r²SCAN gives Zr2CoCuSn2 (P3m1) a bulk modulus B of 115 GPa.
In experiments on GaTe (C2/m), the thermal conductivity is 8 W/(m K) (single crystal, 300 K, laser flash). Boltzmann equation in r2SCAN+rVV10 gives hexagonal gallium telluride (P6<sub>3</sub>/mmc) a coherence fraction κ<sub>C</sub>/(κ<sub>P</sub> + κ<sub>C</sub>) at 300 K from r2SCAN BTE calculations of 0.29 %, a max/min LTC anisotropy at 300 K (DFT-r2SCAN + BTE) of 10.30, a r2SCAN BTE phonon thermal conductivity κ<sub>ph</sub> in the direction of poorest heat conduction at 300 K of 1.73 W m⁻¹ K⁻¹, an average phonon linewidth-to-frequency ratio at 300 K from the Boltzmann transport equation with r2SCAN of 0.63 % and a lattice thermal conductivity (κ<sub>xx</sub> + κ<sub>yy</sub> + κ<sub>zz</sub>)/3 at 300 K (r2SCAN, BTE) of 12.45 W m⁻¹ K⁻¹.
Boltzmann equation in the hybrid HSE06 predicts that NaAsTeO6 (P-31c) (temperature: 300) has an average lattice thermal conductivity at 300 K from the Boltzmann transport equation (HSE06) of 13.53 W m⁻¹ K⁻¹, a smallest principal value of the HSE06 BTE lattice thermal conductivity tensor at 300 K of 1.28 W m⁻¹ K⁻¹, a lattice thermal conductivity anisotropy ratio κ<sub>max</sub>/κ<sub>min</sub> at 300 K (BTE, HSE06) of 15.38, an average fractional linewidth Γ/ω at T = 300 K from the HSE06 phonon BTE of 1.58 % and an off-diagonal share of the lattice thermal conductivity at 300 K in an HSE06 BTE calculation of 1.82 %.
r2SCAN+U+rVV10 gives RbMo3Br7 (Cc) an average volume per atom of 31.0 Å³/atom.
r²SCAN gives tetragonal cadmium beryllium telluride CdBe<sub>4</sub>Te<sub>5</sub> (I-4m2) a BTE-calculated LTC along the a axis at 300 K using r2SCAN of 13.77 W m⁻¹ K⁻¹, a b-axis lattice thermal conductivity at 300 K from the Boltzmann transport equation with r2SCAN of 13.77 W m⁻¹ K⁻¹, a κ<sub>ph</sub> ∥ c (300 K, BTE, r2SCAN) of 5.27 W m⁻¹ K⁻¹, a thermal-conductivity-weighted median phonon mean free path at 300 K from r2SCAN BTE calculations of 55.3 nm, an isotope-pure κ<sub>ph</sub> at T = 300 K, averaged over directions (BTE, r2SCAN) of 11.94 W m⁻¹ K⁻¹ and a four-phonon scattering fraction for heat-carrying modes at 300 K from the Boltzmann transport equation with r2SCAN of 10.1 %.
HSE06 predicts that trigonal CF<sub>2</sub>Y<sub>2</sub> (P-3m1) has a calculated electronic band gap of 1.95 eV.
HSE06 gives tetragonal CdCu<sub>2</sub>GeTe<sub>4</sub> (I-42m) a calculated smallest valence-to-conduction band separation at the same k-point of 0.74 eV and a calculated energy gap including spin-orbit interaction of 0.46 eV.
r²SCAN gives NaBC (P63/mmc) a net spin moment of 0.00 μB per atom.
G₀W₀@r2SCAN gives orthorhombic Li<sub>6</sub>MgIn<sub>2</sub> intermetallic (Pnnm) a G0W0 electron lifetime at 2 eV of 8.0 fs, an inelastic mean free path of electrons at 2 eV from one-shot GW of 4.4 nm, an inelastic mean free path of electrons at 5 eV from one-shot GW of 1.1 nm, an inelastic lifetime τ of 2 eV holes in the G0W0 approximation of 2.5 fs and a G0W0 hole inelastic mean free path at 2 eV of 1.2 nm.
r2SCAN with independent particles and HSE06's gap, at long wavelengths predicts that tetragonal Ag<sub>2</sub>BaGeS<sub>4</sub> (I-42m) has a Δn(ω→0) in the IPA of 0.167 and a n(0) (IPA) of 2.39.
r2SCAN+rVV10 gives the (121) surface of Sc3Ni4Si4 (Immm) (no spin) an E<sub>surf</sub> of 1.93 J/m^2.
r2SCAN+rVV10 gives tetragonal zinc antimonide ZnSb<sub>2</sub> (I4<sub>1</sub>22) a theoretical density of 6.27 g/cc, an E<sub>compound</sub> − E<sub>competing</sub> phases of 77 meV/atom, a cohesion energy of 2.40 eV per atom and a DOS at E<sub>F</sub> of 0.02 per eV per atom.
r²SCAN gives the (110) surface plane of orthorhombic scandium platinum silicide ScPt<sub>2</sub>Si (Cmcm) an E<sub>surf</sub> of 1.82 J/m^2.
HSEsol gives monoclinic lithium indium tin selenide LiInSn<sub>2</sub>Se<sub>6</sub> (Cc) an enthalpy of formation of -0.60 eV per atom.
Measurements on MgFe2O4 (Fd-3m) find a volume of 10.43 Å³/atom (diffraction). r2SCAN+U gives MgFe2O4 (Fd-3m) an average volume per atom of 10.8 Å³/atom.
HSE06 predicts that trigonal calcium beryllium phosphide CaBe<sub>2</sub>P<sub>2</sub> (P-3m1) has a calculated smallest valence-to-conduction band separation at the same k-point of 2.18 eV.